Simulation summary

When TiTaO4 (Cmmm) (ε = -3% along [010], all other strain components zero) is calculated with GGA-PBE, the magnetization M is 0.12 μB per atom.

When B2 MnAu (Pm-3m) (biaxially strained by +3% in the (111) plane, cell otherwise fixed) is calculated with GGA-PBEsol, the magnetization M is 0.00 μB per atom.

When Mn6ZnSnC2 (P4/mmm) is calculated with GGA-PBE, the magnetization M is 0.82 μB per atom. When MnSn0.166667Zn0.166667C0.333333 (alloy, Pm-3m) is measured, the saturation moment per atom is 0.192 μB (1.8 K, isothermal magnetization M(H)).

We ran SCAN on FeSi-type MnSi and found that its magnetization M is 1.01 μB per atom. As measured, it has a saturation moment per atom of 0.2 μB (below Curie temperature).

We ran r²SCAN on an atomically thin sheet of VMoO5 (+2% in-plane uniaxial strain perpendicular to the shortest lattice vector) (remark: doubtful) and found that its magnetization M is 0.14 μB per atom.

When WReSe3Te (P3m1) is calculated with rSCAN, the magnetization M is 0.15 μB per atom.

We ran r²SCAN on Cu2Sc3GaO8 (R-3m) (biaxially strained by -3% in the (11-20) plane) and found that its magnetization M is 0.14 μB per atom.

We ran PBE+U on BiFe7O12 (Cm) and found that its magnetization M is 0.25 μB per atom.